First-principles data

PET-OMat-S (machine-learned potential) gives Cd5SSe4 in R-3m a volume of 23.2 Å³ per atom. PBE gives rutile germania in P42/mnm a volume of 9.9 Å³ per atom. As measured, it has a volume of 9.20 Å³/atom (diffraction). SevenNet-0 (machine-learned potential) gives Cu3Au-type Ni3Mn a volume of 11.3 Å³ per atom. In the lab, it shows a volume of 11.60 Å³/atom (diffraction). PBE gives Sr2HfZrO6 in P4/mbm (+2.4% isotropic strain within the (001) plane) a volume of 14.6 Å³ per atom. PBEsol+U gives Cu3In2GaO6 in P-3m1 a volume of 12.7 Å³ per atom. r²SCAN gives orthorhombic perovskite potassium niobate a volume of 13.0 Å³ per atom. As measured, it has a volume of 12.94 Å³/atom (diffraction). PBEsol gives LiSrTiH6 in F-43m (-2% axial strain in the [111] direction) a volume of 12.0 Å³ per atom. MACE-MPA-0 (machine-learned potential) gives La2NiMnS6 in Fm-3m a volume of 19.9 Å³ per atom. PBEsol predicts that Cu2CdTiTe4 in I-42m (-0.5% axial strain in the [110] direction) has a volume of 28.7 Å³ per atom. PET-OMAD-S (machine-learned potential) gives ilmenite-type zinc metagermanate in R-3 (at 4.5 gigapascals) a volume of 9.7 Å³ per atom. PET-OMat-S (machine-learned potential) predicts that VPdSi in P-62m (remark: not the ground state) has a volume of 14.3 Å³ per atom. PBE+D3(BJ) predicts that Nb2Mo2SSe7 in P3m1 has a volume of 20.1 Å³ per atom. PBEsol predicts that TiW4Ru5 in P4/mmm (+2.4% isotropic strain within the (001) plane) has a volume of 14.8 Å³ per atom. PBEsol gives Zr4C3N in Pm-3m a volume of 12.5 Å³ per atom. PBEsol gives Ru3Co in Pmm2 a volume of 12.6 Å³ per atom. GFN1-xTB (tight binding) gives Ga3PAs2 in Imm2 a volume of 23.4 Å³ per atom. LDA gives diamond-cubic germanium in Fd-3m a volume of 21.8 Å³ per atom. As measured, it has a volume of 22.63 Å³/atom (diffraction). Buckingham (force field) gives TiO2 (titanium dioxide) in P3121 (-1% axial strain in the [0001] direction) a volume of 21.4 Å³ per atom. When unstrained TiO2 (P42/mnm) is measured, the volume is 10.40 Å³/atom (diffraction). AM05 predicts that TiMo3N2 in Imm2 has a volume of 11.7 Å³ per atom. r²SCAN gives Al4PSbAs2 in I-4 (+0.8% isotropic strain within the (110) plane) a volume of 24.0 Å³ per atom. r²SCAN predicts that Ti2AgAl5 in P2 has a volume of 16.3 Å³ per atom. PET-OMAD-S+D3(BJ) (machine-learned potential) gives LaLuAl2O6 in P4/mmm (at 6 gigapascals) a volume of 9.9 Å³ per atom. CHGNet 0.3.0 (machine-learned potential) predicts that NbBi2O6 in Pbca (at 10 gigapascals) has a volume of 12.6 Å³ per atom. Experiment gives NbBi2O6 (Pbca) at ambient pressure a volume of 13.63 Å³/atom (295 K, diffraction). PBEsol predicts that Li3V3S5Se in Cm (+1.5% isotropic strain within the (001) plane) has a volume of 15.0 Å³ per atom.